First-principles data

Calculations on the (001) face of zavaritskite (bismuth oxide fluoride) (P4/nmm) with r²SCAN+rVV10 yield a γ_surf of 0.37 J/m^2.

Calculations on CsGdTe4 (P4/nbm) with r²SCAN+rVV10 yield a largest local moment of 7.07 μB, a net magnetization of 0.00 T and a lowest energy among non-FM spin configurations, referenced to FM of -3 meV per magnetic atom.

Calculations on LaAl3C3 (Pm-3n) with r²SCAN, with faces that a learned potential relaxed and DFT didn't yield a 5 nm particle formation energy from slabs optimized with a machine learning potential rather than DFT of -0.038 eV atom⁻¹.

Calculations on orthorhombic sodium tantalum oxide (Pnma) with r2SCAN meta-GGA yield a calculated energy gap of 3.23 eV. Experimentally, it has a band gap of 4.0 eV (perovskite, powder, diffuse reflectance).

Calculations on DyCoSi3 (I4mm) with r2SCAN meta-GGA yield a ΔE_f of -0.63 eV atom⁻¹.

Calculations on NaCeNTe (P4/nmm) with r²SCAN+rVV10 yield a V/N of 22.2 Å^3/atom.

With the study of a defect (r²SCAN+rVV10, against HSE06's band edges), we obtain for interstitial H in KLaCdTe3 (R3m) a defect formation energy (DFE) with E_F at the center of the band gap, under defect-favoring growth conditions of 1.44 eV and a H⁺ interstitial formation energy at the valence band edge of 0.77 eV.

With r²SCAN+rVV10, we obtain for gallium oxybromide (Pca21) a magnetization M of 0.00 μB per atom.

With r2SCAN meta-GGA, we obtain for IrZnB (P4/nmm) a density ρ of 12.92 g/cc, an energy relative to competing phases of 20 meV/atom, a cohesive energy (E_coh) of 5.22 eV atom⁻¹ and an electronic density of states at the Fermi level N(E_F) of 0.04 per eV per atom.

With our DFT code (PBEsol), we obtain for HfO2: monoclinic HfO2 with 3 C and 1 Ti added, and 1 Hf and 1 O removed, in charge state +2, structure ac08c7 an energy difference ΔE with respect to the starting configuration of -1.00 eV.

With GGA-PBE, we obtain for the (10-12) face of BaNiAs (P63/mmc) (ISPIN = 1) a γ_surf of 0.61 J/m^2.

With r²SCAN+rVV10, we obtain for the (0001) face of Cs2ZrB6O12 (R-3) a valence band maximum below the vacuum level of 5.86 eV.

Calculations on Th3Ni4 (Immm) with GGA-PBE yield a magnetization M of 0.00 μB per atom.

Calculations on La4C2Br5 (Immm) with r²SCAN+rVV10 yield a density ρ of 5.43 g/cc, an energy relative to competing phases of -20 meV/atom, a cohesive energy (E_coh) of 5.31 eV atom⁻¹ and an electronic density of states at the Fermi level N(E_F) of 0.18 per eV per atom.

Calculations on Cs2Cu(SH)S (C2/m) with r²SCAN+rVV10 yield a ΔE_f of -0.92 eV atom⁻¹.

Calculations on a 1-µm-thick GaP layer doped at 1 × 10¹⁵ cm⁻³ with VASP (PBE) yield a breakdown voltage of 41.2 V, an E_th for electron-initiated impact ionization of 2.74 eV and an electron v_d at breakdown of 0.737 10⁷ cm/s.